Cu5Co (P2/m, monoclinic)
functional: DFT-HSE06
total magnetic moment per atom: 0.37 μB per atom

SnNaCl3 (P1, triclinic), constrained to the AgSnCl3 lattice
functional: GW (G0W0@r²SCAN)
theoretical band gap: 4.84 eV

Ni4PdCoFe2 (P4/mmm, tetragonal)
functional: DFT (LDA)
theoretical band gap: 0.00 eV

Ni2FeV (P4/mmm, tetragonal)
functional: LDA (VWN)
remark: doubtful
total magnetic moment per atom: 0.21 μB per atom

Mg2BaP2O8 (P-3, trigonal)
functional: DFT-HSE06
volume: 15.3 Å³ per atom

CuNi2Pd4Co (P4mm, tetragonal), -1% (001) biaxial strain
functional: EAM (force field)
strain energy E_s: 1.037 meV atom⁻¹
⟨σ_∥⟩ (tension positive): -1.293 GPa

Ge4RuP4 (P1, triclinic), -1.5% strain applied along the [100] axis
functional: DFT-r2SCAN
volume: 18.0 Å³ per atom

BaAg2SiS3Se (Cmm2)
functional: DFT-HSE06
volume: 24.1 Å³ per atom

Ni3Co3Ge2Si4 (Pm, monoclinic), under 8 GPa pressure
functional: DFT-r2SCAN
volume: 11.2 Å³ per atom

BiSn2Cu6Sb (P-6m2, hexagonal)
functional: DFT-PBEsol
remark: doubtful: the k-mesh, or the interpolation on it, may be too coarse
density of states N(E) averaged over approximately E_F ± 0.2 eV: 0.329 states/eV per atom

NaCl-type LaN
functional: revPBE0
theoretical E_g (direct): 1.543 eV

C22F14 (P21/c, monoclinic), -2% (010) biaxial strain
functional: HSE06+D3
theoretical band gap: 1.20 eV
experimental value: C22F14 (P21/c): band gap = 2.5 eV (film, 10 nm)